Calculated properties

## rock-salt barium selenide
HSE06@PBE results
calculated direct gap Eg,dir: 2.948 eV
lab value: smallest direct gap = 3.66 eV (NaCl type, single crystal, 2 K, direct gap at X point)

## ordered Sc0.5Al0.5N (P3m1), biaxial ε∥ = -1.5%, (0001) plane
HSE results
calculated direct gap Eg,dir: 4.459 eV

## KTaO3 (Pm-3m), -1.2% biaxial strain in the (001) plane
GGA-PBEsol results
calculated direct gap Eg,dir: 2.719 eV
lab value: unstrained KTaO3 (Pm-3m): smallest direct gap = 4.35 eV (single crystal, spectroscopic ellipsometry)

## BPS4 (I-4)
HSE06@PBE results
calculated direct gap Eg,dir: 3.275 eV
lab value: BPS4 (alloy, Ibam): band gap = 3.3 eV (UV-vis-NIR spectroscopy)

## Cd2STe (P-4m2)
GW (G0W0 from PBE) results
calculated direct gap Eg,dir: 1.091 eV

## wurtzite zinc oxide (P63mc), at 7.5 GPa
GGA-PBE results
calculated direct gap Eg,dir: 0.961 eV
lab value: ZnO (adamantine, P63mc) at ambient pressure: band gap = 3.3 eV (300 K)

## w-aluminum nitride, biaxial ε∥ = +0.5%, (10-10) plane
PBE+D3(BJ) results
calculated direct gap Eg,dir: 4.325 eV
lab value: unstrained AlN (2H, P63mc): band gap = 6.2 eV (300 K)

## chalcopyrite lithium gallium selenide
PBE0 results
calculated direct gap Eg,dir: 3.898 eV
lab value: band gap = 3.4 eV (powder, optical band gap)

## galena (PbS) (Fm-3m), at 2 GPa
GGA-PBE results
calculated direct gap Eg,dir: 0.194 eV
lab value: PbS (rocksalt, Fm-3m) at ambient pressure: smallest direct gap = 0.41 eV (300 K, direct)

## Mg2SrSb2 (P-3m1), at the lattice parameters of CaMg2Sb2
HSE06@PBE results
calculated direct gap Eg,dir: 2.029 eV

## BiCsSe2 (R-3m)
vdW-DF-C09 results
calculated direct gap Eg,dir: 1.417 eV

## ZnBeS2 (P3m1), +2% strain applied along the [0001] axis
GW (G0W0 from PBE) results
calculated direct gap Eg,dir: 4.378 eV

## rhombohedral lanthanum aluminate (R-3c), biaxial ε∥ = -0.5%, (0001) plane
r²SCAN results
calculated direct gap Eg,dir: 4.600 eV
lab value: unstrained LaAlO3 (R-3c): band gap = 5.6 eV (single crystal, optical measurement)

## boron nitride (BN) (Fmm2), +1% equibiaxial strain in (010), other strain components zero
vdW-DF-cx results
calculated direct gap Eg,dir: 4.330 eV
lab value: BN (hexagonal (layered), P63/mmc): smallest direct gap = 6.42 eV (film, 300 K, photocurrent excitation spectroscopy)

## antifluorite lithium selenide, +2% strain along [111], no Poisson relaxation
HSE06@PBE results
calculated direct gap Eg,dir: 4.274 eV

## ordered Mg0.75Zn0.25O (Pm-3m), biaxial ε∥ = -3%, (001) plane
PBEsol+D3(BJ) results
calculated direct gap Eg,dir: 3.819 eV

## anti-La2O3-type Mg3Sb2
GW (G0W0 from PBE) results
calculated direct gap Eg,dir: 1.675 eV

## zinc-blende ZnTe, at 3 GPa
GW (G0W0 from PBE) results
calculated direct gap Eg,dir: 2.567 eV
lab value: ZnTe (cubic, F-43m) at ambient pressure: band gap = 2.25 eV (300 K)

## half-Heusler NiTiSi, at 15 GPa
HSE results
calculated direct gap Eg,dir: 1.808 eV

## CsCl-type RbBr (Pm-3m), on the lattice of CsBr
PBE0 results
calculated direct gap Eg,dir: 5.739 eV
lab value: unstrained RbBr (rocksalt, Fm-3m): band gap = 7.4 eV

## InGaAlN3 (P3m1), -2.4% biaxial strain in the (0001) plane
GW (G0W0 from PBE) results
calculated direct gap Eg,dir: 1.595 eV

## B1 potassium fluoride, at 10 GPa
GGA-PBE results
calculated direct gap Eg,dir: 7.106 eV
lab value: KF (rocksalt, Fm-3m) at ambient pressure: band gap = 10.7 eV

## TiSi2C3 (P3m1), biaxial ε∥ = -0.75%, (0001) plane
WC results
calculated direct gap Eg,dir: 1.201 eV

## antifluorite sodium selenide (Fm-3m)
HSE results
calculated direct gap Eg,dir: 3.019 eV